Calculated properties

According to DD-RSH-CAM, tetragonal BeZnSe2 (I-42d) (cell parameters taken from BeCdSe2) has a theoretical E_g of 3.37 eV.
According to mTASK, tetragonal Mn2OSe (I-42d) (cell parameters taken from Cd2OSe) has a magnetic moment of 2.50 μB/atom.
According to hybrid DFT (HSE06), WZ InP (+3% [11-20]/[0001] shear strain) has a theoretical direct gap E_g,dir of 1.384 eV, an E_strain of 2.128 meV atom⁻¹ and a stress in shear of 0.884 GPa. As measured, InP (P63mc) has a band gap of 1.42 eV (nanostructure, 300 K, photoluminescence).
According to DFT (LDA), monoclinic ZrWVN2 (Cc) (remark: doubtful: it includes the strain energy of another functional's geometry) has a heat of formation of -1.19 eV per atom.
According to SOGGA11, tetragonal B2NP (I-42d) (-3.6% equibiaxial strain in (001)) has a volume per atom of 8.0 Å^3/atom.
According to SevenNet-0 (machine-learned potential), monoclinic GaAlSe3 (Cc) has a bulk modulus B_0 of 24 GPa.
According to AM05, CrB-type ScSi (-2% strain applied along the [010] axis) has an electronic density of states near the Fermi level (within about 0.2 eV) of 0.526 states/eV per atom and a Fermi velocity averaged over the Fermi surface of 4.276 10⁵ m/s.
At the DFT (PBEsol) level, monoclinic In4N3P (Pm) shows a heat of formation of 0.04 eV per atom.
According to PBEsol+D3(BJ), orthorhombic InGaNAs (Pmn21) (remark: doubtful: it includes the strain energy of another functional's geometry) has a heat of formation of -0.14 eV per atom.
At the PET-OMAD-S (machine-learned potential) level, WGe5C6 (C222) (at 6 GPa) shows a volume per atom of 11.9 Å^3/atom.
At the DFT (r2SCAN) level, tetragonal AgLa2 (P4/mmm) shows a volume per atom of 30.9 Å^3/atom.
According to DFT (PBEsol), monoclinic VW2N3 (Cm) (cell parameters taken from TaW2N3) has an electron-phonon coupling strength λ of 0.815 and an electron MFP at 300 K of 3.078 nm.
According to PET-MAD-S 1.6 (machine-learned potential), In2Al2N3Sb (Cm) has a lowest zone-center optical phonon frequency (negative if imaginary) of 75.27 cm⁻¹.
At the rVV10 level, HfMo4Se10 (P-3m1) shows a heat of formation of -0.50 eV per atom.
At the rVV10 level, trigonal HfSSe (P3m1) (-1% equibiaxial strain in (0001)) shows a volume per atom of 23.9 Å^3/atom.
At the SevenNet-l3i5 (machine-learned potential) level, monoclinic TaNbCo10 (C2/m) shows a polycrystalline shear wave velocity of 2.563 km/s and a Debye temperature derived from elastic moduli of 376.9 K.